Calculations on orthorhombic TiNiSi in #62 (-1.5% isotropic strain within the (001) plane) with AM05 yield a N(E) within ~0.4 eV of EF of 0.505 states/eV per atom, an energy relative to the unstrained structure of 6.251 meV atom⁻¹ and an average in-plane stress (tensile positive) of -5.483 GPa. Calculations on MgScAlO₄ in #160 (+1.6% [112̄0] uniaxial strain, lateral dimensions fixed) with PBEsol yield an average nearest-neighbor distance of 1.934 Å, a d_min(Mg–first shell) of 1.961 Å and a largest Mg–ligand distance in the first coordination shell of 1.991 Å. Calculations on GeSi₅C₆ in #156 (under 2 GPa) with GFN1-xTB (tight binding) yield a V/N of 11 Å^3/atom. Calculations on CaCl2 in R-3m with LDA yield a direction-averaged hole mass mh (harmonic mean) of 1.115 mₑ. Calculations on CsSrCl₃ in #1 (+1.5% shear deformation between [100] and [010]) with PET-OMat-S (machine-learned potential) (remark: doubtful) yield an energy relative to the unstrained structure of 0.155 meV atom⁻¹ and a shear stress component of 0.091 GPa. Calculations on NiAg in #166 with PBE yield a V/N of 14 Å^3/atom. Calculations on ordered Mg₀.₅Hg₀.₅Se₀.₅Te₀.₅ in #156 with PBE yield a V/N of 32 Å^3/atom. With PBE, we obtain for Ti₂AgCu in #99 (+1.5% (001) biaxial strain, out-of-plane dimension fixed) a density of states at the Fermi level of 0.638 states/eV per atom, a mean Fermi velocity ⟨vF⟩ of 3.579 10⁵ m/s, an energy relative to the unstrained structure of 5.749 meV atom⁻¹ and an average in-plane stress (tensile positive) of 3.680 GPa. Calculations on ZrTiWN3 in P3m1 with PBE yield a N(E) within ~0.2 eV of EF of 0.446 states/eV per atom. Calculations on CaMgSnO₄ in #107 with PBEsol yield a V/N of 13 Å^3/atom. With PBE, we obtain for Pd in Fm-3m a single-crystal elastic constant C44 of 68.19 GPa, a Poisson's ratio (Hill) of 0.376, a polycrystalline longitudinal sound velocity of 4.517 km/s, a shear sound speed (polycrystalline) of 2.011 km/s and a Debye characteristic temperature from elastic data of 271.2 K. As measured, it has a C44 of 71.73 GPa (cubic, single crystal, 300 K), a Poisson's ratio of 0.39 (polycrystal, 295 K), a longitudinal speed of sound of 4.68 km/s, a transverse speed of sound of 1.958 km/s (298 K, quasi-isotropic) and a Debye temperature of 273 K (bulk value, not surface). Calculations on BP in #166 with GFN1-xTB (tight binding) yield a G_VRH of 125.2 GPa, a polycrystalline Young's modulus (Hill) of 299.1 GPa, a single-crystal elastic constant C11 of 325.6 GPa, a single-crystal elastic constant C12 of 73.41 GPa, a single-crystal elastic constant C13 of 67.16 GPa and a single-crystal elastic constant C33 of 407.8 GPa. Measurements on BP (F-43m) find a shear modulus of 136 GPa and a Young's modulus of 324 GPa. With PBE, we obtain for Mn₂AgZn in #123 a N(E) within ~0.4 eV of EF of 0.662 states/eV per atom and a largest atomic spin magnetic moment of 3.304 μ_B. Calculations on ordered In₀.₈Al₀.₂P₀.₄Sb₀.₆ in #160 with PBE yield a ρ of 4.883 g/cm³, an average nearest-neighbor distance of 2.652 Å, a lattice parameter along the a axis of 4.440 Å, a c of 54.58 Å and an average of the 4 shortest interatomic distances from the P site of 2.649 Å. Calculations on ordered ZrSn₀.₅Ge₀.₅O₄ in #121 with PBE yield a V/N of 11 Å^3/atom. With PBEsol, we obtain for alpha-B in R-3m a lowest zone-centre optic mode frequency (negative when imaginary) of 488.7 cm-1. Calculations on ordered Ga₁.₅Al₀.₅NAs in #35 with MACE-MPA-0 (machine-learned potential) (remark: doubtful: it relaxed to a cell whose proportions differ from the given one's by over 8%) yield a formation enthalpy of -0.3 eV atom⁻¹. Calculations on ScGa2N3 in Imm2 with PBEsol yield a V/N of 12 Å^3/atom. With optB88-vdW, we obtain for WMo3Te8 in Imm2 (at 1.5 GPa) a calculated electronic band gap of 0.7 eV. Calculations on PtAgIr₃ in #160 (constrained to the PtAgCu₃ lattice) with PBE yield a N(E) within ~0.2 eV of EF of 0.985 states/eV per atom. With PBE, we obtain for chalcopyrite MgSiN2 in I-42d (+2.25% biaxial strain in the (001) plane, other dimensions held) (remark: without LO-TO splitting) a maximum zone-center phonon frequency (no LO-TO splitting) of 814 cm-1. Experiment gives unstrained MgSiN2 (wurtzite-derived orthorhombic, Pna21) a highest zone-centre phonon of 1026 cm⁻¹ (powder, Raman). With r2SCAN, we obtain for NaHgCrF₆ in #102 a net magnetization of 0.3 μB per atom. Calculations on TiGe3O8 in Immm (on the lattice of TiSi3O8) with LDA yield a calculated smallest direct gap of 1.773 eV. With SevenNet-0+D3(BJ) (machine-learned potential), we obtain for ordered Cd₀.₂₅Mg₀.₅Zn₀.₂₅S₀.₇₅Se₀.₂₅ in #8 (-2.4% isotropic strain within the (001) plane) an energy relative to the unstrained structure of 4.467 meV atom⁻¹ and an average in-plane stress (tensile positive) of -1.313 GPa.